Simulation summary

| Formula | Symmetry | Case | Theory | Calculated widest gap near the Fermi level [eV] | Calculated gap between filled and empty levels [eV] | observed |
|---|---|---|---|---|---|---|
| magnesium tantalate | P42/mnm | - | revPBE0 | 5.206 | 5.206 | optical gap = 4.28 eV (at an unstated temperature, from the absorption edge in transmission, on a single crystal) |
| LaCoPoO6 | P312 | - | HSE06 | 2.804 | 2.804 | - |
| CaCdC2O6 | R-3 | - | DD-RSH-CAM | 8.150 | 8.150 | - |
| ordered In0.5Ga0.5S0.5Te0.5 | - | neutral Te monovacancy in a sheet, 36 atoms/cell | HSE06 | 1.108 | 1.108 | - |